Simulation summary

crystal	symmetry	system	functional	remark	result	measured
HfTaMoC3	P3m1	+3% shear strain between [1-100] and [11-20]	PBEsol	-	density of states within about 0.2 eV of the Fermi level 0.393 states/eV per atom; energy relative to the unstrained cell 6.289 meV/atom; shear stress 6.125 GPa	-
HfNiGe₂	Pmc2₁, No. 26	+1.5% biaxial strain in the (001) plane	RPBE	-	density of states within about 0.2 eV of the Fermi level 0.560 states/eV per atom	-
FeCo₂NiB₂	Fmm2, No. 42	-	TPSS	-	density of states within about 0.2 eV of the Fermi level 0.947 states/eV per atom; spin polarisation near the Fermi level -52.68 %; largest spin moment on one atom 2.122 μB	-
HfRhGe	P6̄2m, No. 189	-	PBEsol	-	density of states within about 0.2 eV of the Fermi level 0.662 states/eV per atom	-
ordered PtSi₀.₂₅Sn₀.₇₅	Pm, No. 6	-	r2SCAN	-	density of states within about 0.2 eV of the Fermi level 0.255 states/eV per atom	-
ZrPt₂SeTe₅	P3m1, No. 156	-	LDA	-	density of states within about 0.2 eV of the Fermi level 0.312 states/eV per atom	-
Sc2PCl	Fmmm	-	r2SCAN	-	density of states within about 0.2 eV of the Fermi level 0.691 states/eV per atom	-
alpha-aluminum	-	at 16 GPa	AM05	-	density of states within about 0.2 eV of the Fermi level 0.340 states/eV per atom; mean Fermi velocity 14.75 10⁵ m/s; Drude plasma energy (mean over directions) 12.35 eV; resistivity times mean free path, ρλ (mean over directions) 5.219 10⁻¹⁶ Ω m²	Al (Fm-3m) at ambient pressure: plasma energy 15 eV, product of resistivity and mean free path 7.6 10⁻¹⁶ Ω m² (single crystal, by Fuchs' model, residual resistivity against thickness)
Zn3PSb	Pmm2	+2.4% biaxial strain in the (001) plane	LDA	-	density of states within about 0.2 eV of the Fermi level 0.164 states/eV per atom; mean in-plane stress, positive in tension 2.176 GPa	-
ordered CdSe₀.₅Te₀.₅	P4/mmm, No. 123	-	PBE	-	density of states within about 0.2 eV of the Fermi level 0.299 states/eV per atom; mean Fermi velocity 4.794 10⁵ m/s	-
YCd₃	Fm3̄m, No. 225	-	r2SCAN	-	density of states within about 0.2 eV of the Fermi level 0.307 states/eV per atom; mean Fermi velocity 8.736 10⁵ m/s; shear modulus (Hill average) 25.27 GPa; Young's modulus (Hill average) 67.13 GPa; elastic constant C11 83.09 GPa; elastic constant C12 56.14 GPa	-
Sn₂S₂SeTe	P3m1, No. 156	+3.38% shear strain between [11-20] and [1-100]	SCAN	-	density of states within about 0.2 eV of the Fermi level 0.213 states/eV per atom	-
hcp Rh	P63/mmc	at 4.5 GPa	PBEsol	-	density of states within about 0.2 eV of the Fermi level 1.607 states/eV per atom; mean Fermi velocity 3.925 10⁵ m/s	-
AgPt₃Au₂	C2, No. 5	-0.8% biaxial strain in the (001) plane	optB88-vdW	-	density of states within about 0.2 eV of the Fermi level 0.676 states/eV per atom	-
NiCoO₂	R3̄m, No. 166	-	vdW-DF	doubtful	density of states within about 0.2 eV of the Fermi level 0.481 states/eV per atom; mean Fermi velocity 2.112 10⁵ m/s	-
ordered TaAs₀.₅P₀.₅	Imm2, No. 44	-	MS2	-	density of states within about 0.2 eV of the Fermi level 0.129 states/eV per atom	-